Simulation summary

We ran DFT (PBE) on cubic cadmium(II) selenide (F-43m, no. 216) and found that its calculated bandgap is 0.46 eV. In experiments on it, the band gap is 1.7 eV (zincblende, 300 K).

We ran PBE+D3(BJ) on 3R-MoS2 (R3m) (+3.6% uniaxial strain along [11-20]) and found that its atomic volume is 17.5 Å3/atom. Experimentally, unstrained MoS2 (R3m) has a volume of 17.73 Å³/atom (diffraction).